| Crystal | Space group | System | Method | Remark | Result | lab value |
|---|---|---|---|---|---|---|
| Zn2Si | Immm | - | DFT-r2SCAN | - | D(E) averaged from about 0.2 eV below to about 0.2 eV above E$_F$ 0.304 states/eV per atom; isotropically averaged Drude plasma energy 10.89 eV; orientation-averaged ρλ product 6.528 10⁻¹⁶ Ω m² | - |
| MgCN$_2$ | Pnma, no. 62 | - | DFT-PBEsol | - | E − E(P63/mmc) 26.85 meV per atom | - |
| Mo$_2$N | R$\bar{3}$m, no. 166 | - | RPA@r2SCAN | - | formation enthalpy -0.2 eV per atom | Mo2N (I41/amd): formation enthalpy -81.9 kJ/mol (at 298 K, by combustion calorimetry) |
| ordered Mg$_{0.5}$Cd$_{0.5}$S | P$\bar{4}$m2, no. 115 | - | DD-r2SCANH | - | calculated band gap E$_g$ 4.0 eV | - |
| r-BN | - | - | r2SCAN+rVV10 | - | cell volume per atom 9 Å³/atom | BN (F-43m): volume 5.91 Å³/atom (diffraction) |
| Y$_2$SnSe | R$\bar{3}$m, no. 166 | - | optB88-vdW | - | formation enthalpy -1.3 eV per atom | - |
| MgCdAt4 | I41/a | - | rVV10 | - | Hill shear modulus 5.65 GPa; aggregate Young's modulus Y (VRH) 15.16 GPa; ω$_{max}$(Γ) of the simulation cell 260.9 cm-1; mixing energy relative to MgAt$_2$ and CdAt$_2$ in the P42/nmc structure 0.409 meV per atom; ν (Hill average) 0.342 | - |
| SnSi5 | I-4m2 | at 1.5 GPa | DFT-r2SCAN | - | length of lattice vector a 3.948 Å; length of lattice vector c 16.84 Å; density 3.278 g/cm^3; average distance from each atom to its closest neighbor 2.394 Å; minimum first-shell distance around Si 2.363 Å; longest Si–neighbour distance in the first coordination sphere 2.535 Å | - |
| Hf$_2$MoPt | Fm$\bar{3}$m, no. 225 | - | DFT-r2SCAN | - | elastic tensor component C$_{44}$ 79.60 GPa; ν (Hill average) 0.297; longitudinal sound velocity v$_l$ (polycrystalline) 4.540 km s⁻¹; polycrystalline transverse sound velocity 2.438 km s⁻¹; θ$_D$ from the mean sound velocity 310.9 K | - |
| AlBAsSb | R3m, no. 160 | under an applied pressure of 2 GPa | DFT-PBEsol | - | calculated band gap E$_g$ 0.0 eV | - |
| Ca2Co2BSi | Immm | -2% biaxial strain in the (100) plane | DFT-PBEsol | - | calculated band gap E$_g$ 0.0 eV | - |
| YGaAl$_2$N$_4$ | Pmm2, no. 25 | +3.6% strain along [010], no Poisson relaxation | r2SCAN+D3(BJ)-ATM | - | energy relative to the unstrained structure 14.29 meV per atom; uniaxial normal stress (compression negative) 10.07 GPa | - |
| ZnGa$_2$Se$_2$Te$_2$ | P1, no. 1 | - | r2SCAN+D3(BJ)-ATM | doubtful: it includes the strain energy of another functional's geometry | formation enthalpy -0.6 eV per atom | - |
| CdSiTeO$_6$ | P312, no. 149 | - | SevenNet-l3i5 (machine-learned potential) | - | Hill shear modulus 53.66 GPa; aggregate Young's modulus Y (VRH) 140.0 GPa; elastic tensor component C$_{11}$ 278.6 GPa; elastic tensor component C$_{12}$ 126.7 GPa; elastic tensor component C$_{13}$ 57.48 GPa; elastic tensor component C$_{33}$ 135.4 GPa | - |
| Ti$_2$InSb$_3$ | P$\bar{4}$m2, no. 115 | - | PET-OMAD-S (machine-learned potential) | - | formation enthalpy -0.3 eV per atom | - |
| rock-salt SnTe | - | -1% equibiaxial strain in (111) | DFT (LDA) | - | cell volume per atom 30 Å³/atom | unstrained SnTe (Fm-3m): volume 31.55 Å³/atom (diffraction) |
| SrS$_2$ | I4/mcm, no. 140 | - | DFT-PBEsol | - | calculated direct band gap 1.828 eV | - |
| Sn2O | P-3m1 | - | DFT (LDA) | without LO-TO splitting | ω$_{max}$(Γ) 164 cm-1 | - |
| LaScO$_3$ | R3c, no. 161 | - | DFT-PBEsol | - | elastic tensor component C$_{33}$ 158.8 GPa; elastic tensor component C$_{44}$ 76.04 GPa; ν (Hill average) 0.268; longitudinal sound velocity v$_l$ (polycrystalline) 6.405 km s⁻¹; polycrystalline transverse sound velocity 3.604 km s⁻¹; θ$_D$ from the mean sound velocity 505.2 K | - |
| Zn$_2$GeSiAs$_4$ | I$\bar{4}$2m, no. 121 | - | MACE-MPA-0 (machine-learned potential) | - | elastic tensor component C$_{44}$ 36.81 GPa; ν (Hill average) 0.312; longitudinal sound velocity v$_l$ (polycrystalline) 4.570 km s⁻¹; polycrystalline transverse sound velocity 2.388 km s⁻¹; θ$_D$ from the mean sound velocity 279.9 K | - |
| CdAs$_2$ | I4$_1$22, no. 98 | - | PET-OMat-S (machine-learned potential) | - | cell volume per atom 27 Å³/atom | - |
| Sn2PbSiO8 | Cmm2 | - | DFT-r2SCAN | - | wavenumber of the lowest-lying optical phonon at the Brillouin zone centre (negative if imaginary) 89.35 cm-1; lattice thermal conductivity (κ$_{xx}$ + κ$_{yy}$ + κ$_{zz}$)/3 at 300 K 16.06 W/m·K; isotropic average of the lattice thermal conductivity tensor at 300 K in the absence of isotopic disorder 16.32 W/m·K | - |
| Cd$_2$GeSiAs$_2$P$_2$ | C2, no. 5 | - | r2SCAN+SOC | - | calculated band gap E$_g$ 1.2 eV | - |
| FeNi4 | Immm | -1.5% biaxial strain in the (100) plane | EAM (force field) | - | wavenumber of the lowest-lying optical phonon at the Brillouin zone centre (negative if imaginary) 127.3 cm-1 | - |